Computed values

Formula & Symmetry & System & Method & Remark & Result & measured \\
\hline
L10 NiFe & P4/mmm, tetragonal & - & PW91 & - & density of electronic states g(E) within roughly 0.2 eV on either side of the Fermi level 0.625 states/eV per atom; average band velocity magnitude at E$_F$ 4.672 10⁵ m/s; spin polarization ratio near the Fermi energy -49.85 %; maximum local spin moment 2.656 Bohr magnetons; ΔE relative to the CsCl-type structure -133.0 meV per atom & Fe0.5Ni0.5 (alloy, Fm-3m): ordered moment = 2.54 μB (single crystal, for Fe, 300 K, disordered, neutron scattering) \\
NiAs-type PtSb & P63/mmc & +1% biaxial strain in the (11-20) plane & revTPSS & - & density of electronic states g(E) within roughly 0.2 eV on either side of the Fermi level 0.491 states/eV per atom & - \\
strontium zirconium ruthenium oxide Sr$_2$ZrRuO$_6$ & P4/mmm, tetragonal & - & DFT-LDA & - & density of electronic states g(E) within roughly 0.2 eV on either side of the Fermi level 0.431 states/eV per atom; maximum local spin moment 0.000 Bohr magnetons & - \\
NaGe2 & P-3m1 & - & r2SCAN meta-GGA & - & density of electronic states g(E) within roughly 0.2 eV on either side of the Fermi level 0.415 states/eV per atom; average band velocity magnitude at E$_F$ 5.130 10⁵ m/s & - \\
B2 ZnAu & - & at p = 10 GPa & DFT (PBEsol) & - & density of electronic states g(E) within roughly 0.2 eV on either side of the Fermi level 0.229 states/eV per atom; average band velocity magnitude at E$_F$ 14.69 10⁵ m/s; ħω_p (directional average) 9.722 eV; directionally averaged resistivity–mean free path product 7.872 10⁻¹⁶ Ω m² & - \\
Mn & Fm-3m & - & PBE+SOC & doubtful & density of electronic states g(E) within roughly 0.2 eV on either side of the Fermi level 1.485 states/eV per atom; average band velocity magnitude at E$_F$ 3.913 10⁵ m/s & - \\
Ba2N & R-3m & at 2 GPa & PW91 & - & density of electronic states g(E) within roughly 0.2 eV on either side of the Fermi level 0.669 states/eV per atom; average band velocity magnitude at E$_F$ 2.808 10⁵ m/s & - \\
intermetallic LiMg & P4/mmm, tetragonal & - & WC & - & density of electronic states g(E) within roughly 0.2 eV on either side of the Fermi level 0.412 states/eV per atom; average band velocity magnitude at E$_F$ 9.117 10⁵ m/s & - \\
Li4AgInSi2 & R-3m & on the lattice of Li4AgInGe2 & DFT (PBE) & - & density of electronic states g(E) within roughly 0.2 eV on either side of the Fermi level 0.328 states/eV per atom & - \\
intermetallic NbMo & Cmmm, orthorhombic & shear strain of +1.8% between the [010] and [001] directions & RPBE & - & density of electronic states g(E) within roughly 0.2 eV on either side of the Fermi level 0.621 states/eV per atom; average band velocity magnitude at E$_F$ 7.649 10⁵ m/s & - \\
intermetallic Ca$_2$AgPb & Amm2, orthorhombic & - & revPBE+D3(BJ) & - & density of electronic states g(E) within roughly 0.2 eV on either side of the Fermi level 0.454 states/eV per atom; average band velocity magnitude at E$_F$ 4.429 10⁵ m/s & - \\
hafnium zirconium nitride HfZrN$_2$ & P$\bar{6}$m2, hexagonal & - & DFT-LDA & - & density of electronic states g(E) within roughly 0.2 eV on either side of the Fermi level 0.274 states/eV per atom; average band velocity magnitude at E$_F$ 5.926 10⁵ m/s & - \\
Sc2GaAl & Cmmm & +1.6% biaxial strain in the (100) plane & DFT (PBE) & - & density of electronic states g(E) within roughly 0.2 eV on either side of the Fermi level 0.658 states/eV per atom; average band velocity magnitude at E$_F$ 3.099 10⁵ m/s; elastic strain energy 3.799 meV per atom; average in-plane stress (tensile positive) 2.006 GPa & - \\
Sn$_2$NF$_4$I & Pmmm, orthorhombic & - & DFT-LDA & - & density of electronic states g(E) within roughly 0.2 eV on either side of the Fermi level 0.688 states/eV per atom & - \\
intermetallic RuNiPt$_2$ & P4/mmm, tetragonal & - & r2SCAN meta-GGA & - & density of electronic states g(E) within roughly 0.2 eV on either side of the Fermi level 1.072 states/eV per atom; average band velocity magnitude at E$_F$ 2.698 10⁵ m/s; spin polarization ratio near the Fermi energy -30.00 %; maximum local spin moment 1.168 Bohr magnetons & - \\
TiSi2 & Fm-3m & - & DFT (PBEsol) & - & density of electronic states g(E) within roughly 0.2 eV on either side of the Fermi level 1.077 states/eV per atom; average band velocity magnitude at E$_F$ 3.584 10⁵ m/s; ħω_p (directional average) 5.249 eV; directionally averaged resistivity–mean free path product 7.667 10⁻¹⁶ Ω m²; relative energy vs. the Fddd polymorph 760.2 meV per atom & TiSi2 (Fddd): plasma energy = 4.2 eV (Drude fit to optical constants) \\